Computed values

We ran revTPSS on orthorhombic Ca1 Zn2 in Imma, orthorhombic and found that its modulus of elasticity in shear (isotropic) is 28.0 GPa, its E<sub>iso</sub> is 71.0 GPa, its isotropic Poisson's ratio is 0.268, its second-order elastic constant C<sub>11</sub> is 118 GPa, its second-order elastic constant C<sub>12</sub> is 13.8 GPa and its second-order elastic constant C<sub>13</sub> is 36.4 GPa. Experiment gives Na2B4O7 (P-1) a volume of 10.13 Å³/atom (diffraction). We ran DFT-PBEsol on alpha-Na2B4O7 in P-1 and found that its volume is 11 A^3/atom.